First-principles data

At the r²SCAN level, monoclinic InZr₂Te₄ [P2/m] shows a theoretical E_gap of 0.00 eV.

According to r2SCAN+DMFT at 600 K with no U on the anions and a fixed double counting, orthorhombic Mn₂ZnN [Cmcm] (double counting: fixed, bands: r2scan, kelvin: 600) has a magnetic-ion contribution to the states at the poorer edge of the DMFT gap (0 if there is no gap or a wide band sets it) of 0.00 %.

At the r²SCAN level, orthorhombic Co₂Sc₂O₃S₂ [Imm2] shows a bulk modulus of 119 GPa.

At the r²SCAN level, cubic Sc₃In [Pm3̄m] shows a highest magnetic moment on any atom of 0.48 Bohr magnetons, a magnetic polarization J of 0.24 T, an abs(P(E_F)) of 72 % and a min(E_non-FM) − E_FM of 11 meV per magnetic atom. When Sc3In (P63/mmc) is measured, the ordered moment is 0.045 μB (for Sc, zero-field magnetization extrapolated to T = 0). When Sc3In (hexagonal, P63/mmc) is measured, the saturation moment per atom is 0.045 μB.

According to r²SCAN, orthorhombic V₃C [Cmcm] has a V/N of 10.7 Å³/atom.

According to r²SCAN, CoRh4Si2 [R-3m] has a magnetization M of 0.00 μ_B/atom.

At the r²SCAN level, TiGa2 [I41/amd] shows a D_calc of 6.74 g cm⁻³, an energy relative to competing phases of -25 meV/atom, an atomisation energy per atom of 3.94 eV atom⁻¹ and a density of states at the Fermi level of 0.31 per eV per atom.

According to r2SCAN+rVV10, MgHgF4 [C2/c] has a modulus of rigidity of 29 GPa and a modulus of elasticity of 79 GPa.

At the r²SCAN level, orthorhombic TiVP [Pnma] shows a magnetization M of 0.00 μ_B/atom.

At the r²SCAN level, monoclinic SrCu₂CdSn [Cm] (spin-unpolarized) shows a bulk modulus of 56 GPa.

At the r²SCAN level, CeNiBC [P4/nmm] shows a theoretical E_gap of 0.00 eV.

At the r²SCAN level, tetragonal Sr₃CaCl₄F₄ [P4mm] shows a ΔE_f of -3.58 eV atom⁻¹.

At the r2SCAN+rVV10 level, tetragonal MgCdGe₂As₄ [I4̄] shows a modulus of rigidity of 30 GPa and a modulus of elasticity of 77 GPa.

At the r²SCAN level, rhombohedral ZnMn₃O₇(0001) [R3̄] shows an E_vac − E_VBM of 7.20 eV.

At the r²SCAN level, orthorhombic Na₃BeAlSi₂O₈(011) [P2₁2₁2] shows an E_vac − E_VBM of 5.73 eV.

At the r²SCAN level, tetragonal SmRu₂Si₂ [I4/mmm] shows a bulk modulus of 151 GPa.